We ran DFT-r2SCAN on Ge3SeTe2 (space group Pmmn) (-1.2% uniaxial strain along [100]) and found that its cell length a is 4.106 Å, its b lattice parameter is 12.50 Å, its cell parameter along the c axis is 5.987 Å, its mass density is 5.964 g/cm³, its mean distance to the closest neighbouring atom is 2.764 Å and its shortest center-to-vertex distance in the Te coordination polyhedron is 2.884 Å.
We ran DFT-PBEsol on EuHCl (space group P4/nmm) (ε_[110] = -1%, uniaxial) and found that its cell length a is 3.895 Å, its cell parameter along the c axis is 6.824 Å, its mass density is 6.045 g/cm³, its mean distance to the closest neighbouring atom is 2.564 Å, its shortest center-to-vertex distance in the Eu coordination polyhedron is 2.385 Å and its largest Eu–ligand distance in the first coordination shell is 2.385 Å. When unstrained EuHCl (PbFCl type, P4/nmm) is measured, a = 4.074, c = 6.896 Å.
When La₄SnPbO₁₀ (space group P2/m) (ε_[010] = +4.5%, uniaxial) is calculated with DFT-HSE06, the cell length a is 6.496 Å, the b lattice parameter is 3.569 Å, the cell parameter along the c axis is 9.631 Å, the mass density is 7.745 g/cm³, the mean distance to the closest neighbouring atom is 2.247 Å and the shortest center-to-vertex distance in the Sn coordination polyhedron is 2.027 Å.
When V₄TiC₅ (space group R3̄m) (under biaxial strain of -1% in the (0001) plane) is calculated with DFT-r2SCAN, the cell length a is 2.926 Å, the cell parameter along the c axis is 36.39 Å, the mass density is 5.756 g/cm³, the mean distance to the closest neighbouring atom is 2.069 Å, the shortest center-to-vertex distance in the C coordination polyhedron is 2.050 Å and the largest C–ligand distance in the first coordination shell is 2.121 Å.
When Zr₂AuGa₃ (space group R3̄m) is calculated with DFT-r2SCAN, the cell length a is 5.297 Å, the cell parameter along the c axis is 12.92 Å, the mass density is 9.342 g/cm³ and the mean distance to the closest neighbouring atom is 2.791 Å.
When FeNi₂B (space group Pnma) is calculated with DFT-PBEsol, the cell length a is 5.229 Å, the b lattice parameter is 6.572 Å, the cell parameter along the c axis is 4.323 Å, the mass density is 8.227 g/cm³, the mean distance to the closest neighbouring atom is 2.022 Å and the shortest center-to-vertex distance in the Ni coordination polyhedron is 2.010 Å.
When C₁₂H₄I₄O₂S₄ (space group P1̄) (under 8 GPa pressure) is calculated with r2SCAN+rVV10, the cell length a is 6.356 Å, the b lattice parameter is 6.670 Å, the cell parameter along the c axis is 9.196 Å, the mass density is 3.973 g/cm³, the mean distance to the closest neighbouring atom is 1.418 Å and the shortest center-to-vertex distance in the H coordination polyhedron is 1.074 Å. Experiment gives C12H4I4O2S4 (P-1) a = 7.1, b = 7.729, c = 9.751 Å (single crystal, 300 K, synchrotron single-crystal X-ray diffraction, on the paper's own axes).
We ran DFT-r2SCAN on SrMg₂Ir₄Si₄ (space group I4̄2m) and found that its cell length a is 6.992 Å, its cell parameter along the c axis is 8.059 Å, its mass density is 8.575 g/cm³, its mean distance to the closest neighbouring atom is 2.463 Å, its shortest center-to-vertex distance in the Mg coordination polyhedron is 2.829 Å and its largest Mg–ligand distance in the first coordination shell is 2.935 Å.
When A15 Mo₃Al (space group Pm3̄n) (under biaxial strain of +0.75% in the (111) plane) is calculated with DFT-r2SCAN, the cell length a is 4.965 Å, the mass density is 8.545 g/cm³, the mean distance to the closest neighbouring atom is 2.553 Å, the shortest center-to-vertex distance in the Mo coordination polyhedron is 2.482 Å, the largest Mo–ligand distance in the first coordination shell is 3.058 Å and the relative change in the (111) interplanar spacing is -0.627 %. In experiments on unstrained Mo3Al (A15, Pm-3n), a = 4.95 Å. In experiments on unstrained Mo3Al (Pm-3n), the density is 8.2 g/cm³.
We ran DFT-PBEsol on Ti₅Co₄Ag (space group P4/mmm) (ε_[110] = +1%, uniaxial) and found that its cell length a is 2.906 Å, its cell parameter along the c axis is 15.93 Å, its mass density is 7.199 g/cm³, its mean distance to the closest neighbouring atom is 2.554 Å, its shortest center-to-vertex distance in the Ag coordination polyhedron is 2.866 Å and its largest Ag–ligand distance in the first coordination shell is 2.906 Å.
We ran DFT-r2SCAN on SrAuGe₂ (space group Cmcm) and found that its cell length a is 4.585 Å, its b lattice parameter is 18.50 Å, its cell parameter along the c axis is 4.333 Å, its mass density is 7.770 g/cm³ and its mean distance to the closest neighbouring atom is 2.769 Å.
We ran DFT-r2SCAN on Ni₇Sn (space group P6̄m2) (under biaxial strain of -2.4% in the (0001) plane) and found that its cell length a is 4.971 Å, its cell parameter along the c axis is 4.223 Å, its mass density is 9.730 g/cm³, its mean distance to the closest neighbouring atom is 2.438 Å, its shortest center-to-vertex distance in the Sn coordination polyhedron is 2.486 Å and its largest Sn–ligand distance in the first coordination shell is 2.590 Å.
When Sr₂Cr₃Ge₂ (space group Pmma) is calculated with DFT-PBE, the cell length a is 9.513 Å, the b lattice parameter is 4.250 Å and the cell parameter along the c axis is 7.912 Å.
When C₄H₈N₂O₄ (space group C2/m) (under 2 GPa pressure) is calculated with HSE06+D3, the cell length a is 8.090 Å, the b lattice parameter is 10.32 Å, the mass density is 1.592 g/cm³, the mean distance to the closest neighbouring atom is 1.123 Å, the shortest center-to-vertex distance in the N coordination polyhedron is 1.028 Å and the largest N–ligand distance in the first coordination shell is 1.031 Å. As measured, C4H8N2O4 (C2/m) has a = 8.205, b = 10.506, c = 4.146 Å (X-ray diffraction, on the paper's own axes).
When C₁₂H₁₂Br₂Cl₂AuN₂ (space group P1̄) (ε_[100] = +2.4%, uniaxial) is calculated with r2SCAN+D3(BJ), the cell length a is 6.459 Å, the b lattice parameter is 7.185 Å, the cell parameter along the c axis is 9.579 Å, the mass density is 2.646 g/cm³, the mean distance to the closest neighbouring atom is 1.312 Å and the shortest center-to-vertex distance in the Cl coordination polyhedron is 1.720 Å.
We ran rVV10 on C19H15NO6S4 (space group P-1) and found that its cell length a is 8.533 Å, its b lattice parameter is 9.041 Å, its cell parameter along the c axis is 14.03 Å, its mass density is 1.641 g/cm³, its mean distance to the closest neighbouring atom is 1.246 Å and its shortest center-to-vertex distance in the N coordination polyhedron is 1.407 Å. When C19H15NO6S4 (P-1) is measured, a = 8.796, b = 9.291, c = 13.986 Å (single crystal, 300 K, single-crystal X-ray diffraction, on the paper's own axes).
When GaSeBr7 (space group Pc) (+2% uniaxial strain along [100]) is calculated with r2SCAN+D3(BJ), the cell length a is 6.684 Å, the b lattice parameter is 6.539 Å, the cell parameter along the c axis is 14.28 Å, the mass density is 3.860 g/cm³, the mean distance to the closest neighbouring atom is 2.338 Å and the shortest center-to-vertex distance in the Br coordination polyhedron is 2.326 Å. Experimentally, GaSeBr7 (Pc) has c = 14.316 Å (single crystal, 208 K, single-crystal X-ray diffraction, on the paper's own axes).
When HfZrNbN2 (space group R3m) is calculated with DFT-r2SCAN, the cell length a is 3.187 Å, the cell parameter along the c axis is 23.00 Å, the mass density is 9.618 g/cm³ and the mean distance to the closest neighbouring atom is 2.234 Å.
We ran DFT-r2SCAN on Zr5WZn2 (space group I4/mmm) (-3% biaxial strain in the (110) plane) and found that its cell length a is 4.940 Å, its cell parameter along the c axis is 12.73 Å, its mass density is 8.266 g/cm³, its mean distance to the closest neighbouring atom is 2.922 Å, its shortest center-to-vertex distance in the Zn coordination polyhedron is 2.911 Å and its largest Zn–ligand distance in the first coordination shell is 3.635 Å.
We ran DFT-r2SCAN on GaSc2N3 (space group Cmcm) and found that its cell length a is 3.551 Å, its b lattice parameter is 19.00 Å, its cell parameter along the c axis is 4.503 Å, its mass density is 4.409 g/cm³, its mean distance to the closest neighbouring atom is 2.035 Å and its shortest center-to-vertex distance in the Ga coordination polyhedron is 1.929 Å.
We ran DFT-HSE06 on Ag₃NbSeTe₃ (space group R3m) and found that its cell length a is 8.953 Å, its cell parameter along the c axis is 11.47 Å, its mass density is 5.496 g/cm³ and its mean distance to the closest neighbouring atom is 2.607 Å.
When Y₂NiPdAs₂ (space group Pmc2₁) (ε_[010] = +0.8%, uniaxial) is calculated with DFT-r2SCAN, the cell length a is 4.135 Å, the b lattice parameter is 7.293 Å, the cell parameter along the c axis is 7.621 Å, the mass density is 7.120 g/cm³, the mean distance to the closest neighbouring atom is 2.581 Å and the shortest center-to-vertex distance in the Ni coordination polyhedron is 2.333 Å.
We ran DFT-HSE06 on SrCuSF (space group P4/nmm) (ε_[001] = -2.4%, uniaxial) and found that its cell length a is 3.989 Å, its cell parameter along the c axis is 8.480 Å, its mass density is 4.978 g/cm³, its mean distance to the closest neighbouring atom is 2.440 Å, its shortest center-to-vertex distance in the Cu coordination polyhedron is 2.422 Å and its largest Cu–ligand distance in the first coordination shell is 2.422 Å. In experiments on unstrained SrCuSF (P4/nmm), a = 3.957, c = 8.66 Å (diffraction).
When YScN₂ (space group C2/m) is calculated with DFT-r2SCAN, the cell length a is 5.772 Å, the b lattice parameter is 10.02 Å, the cell parameter along the c axis is 5.754 Å, the mass density is 5.130 g/cm³, the mean distance to the closest neighbouring atom is 2.302 Å and the angle between the a and c axes of the conventional cell is 109.1 deg.
We ran HSE06+D3 on Kr (space group Fm3̄m) (under 4 GPa pressure) and found that its cell length a is 5.117 Å, its mass density is 4.155 g/cm³, its mean distance to the closest neighbouring atom is 3.618 Å, its shortest center-to-vertex distance in the Kr coordination polyhedron is 3.618 Å, its largest Kr–ligand distance in the first coordination shell is 3.618 Å and its volume change is -38.65 %. As measured, Kr (fcc, Fm-3m) at ambient pressure has a = 5.721 Å and a density of 3.09 g/cm³.
When Ni₅Cu₃ (space group R3̄m) is calculated with DFT-PBEsol, the cell length a is 4.938 Å, the cell parameter along the c axis is 12.14 Å, the mass density is 9.412 g/cm³ and the mean distance to the closest neighbouring atom is 2.469 Å.
We ran r2SCAN+D3(BJ) on C₆H₈I₄Hg₂N₂ (space group P1̄) (under 2 GPa pressure) and found that its cell length a is 4.241 Å, its b lattice parameter is 7.901 Å, its cell parameter along the c axis is 10.67 Å, its mass density is 4.932 g/cm³, its mean distance to the closest neighbouring atom is 1.562 Å and its shortest center-to-vertex distance in the C coordination polyhedron is 1.084 Å.
When Sr₄Hf₃O₁₀ (space group I4/mmm) (under 15 GPa pressure) is calculated with DFT-r2SCAN, the cell length a is 3.995 Å, the cell parameter along the c axis is 28.28 Å, the mass density is 7.699 g/cm³, the mean distance to the closest neighbouring atom is 2.135 Å, the shortest center-to-vertex distance in the Hf coordination polyhedron is 1.997 Å and the largest Hf–ligand distance in the first coordination shell is 2.027 Å.
We ran r2SCAN+D3(BJ) on Hf2Ta2S5Se3 (space group P3m1) (at 3 GPa) and found that its cell length a is 3.501 Å, its cell parameter along the c axis is 23.04 Å, its mass density is 7.576 g/cm³ and its mean distance to the closest neighbouring atom is 2.516 Å.
When TaW3S4Te4 (space group Pm) is calculated with r2SCAN+D3(BJ), the cell length a is 5.836 Å, the b lattice parameter is 3.357 Å, the cell parameter along the c axis is 13.62 Å, the mass density is 8.532 g/cm³, the mean distance to the closest neighbouring atom is 2.523 Å and the angle between the a and c axes of the conventional cell is 90.28 deg.
When Pb₂LiCuS₂F₂ (space group P4̄m2) is calculated with DFT-HSE06, the cell length a is 3.973 Å, the cell parameter along the c axis is 8.800 Å, the mass density is 7.017 g/cm³, the mean distance to the closest neighbouring atom is 2.470 Å, the shortest center-to-vertex distance in the F coordination polyhedron is 2.521 Å and the largest F–ligand distance in the first coordination shell is 2.809 Å.
We ran DFT-r2SCAN on Cr2TeO6 (space group P42/mnm) (no spin) and found that its cell length a is 4.524 Å, its cell parameter along the c axis is 9.149 Å, its mass density is 5.810 g/cm³ and its mean distance to the closest neighbouring atom is 1.916 Å. When Cr2TeO6 (trirutile, P42/mnm) is measured, a = 4.546, c = 9.014 Å.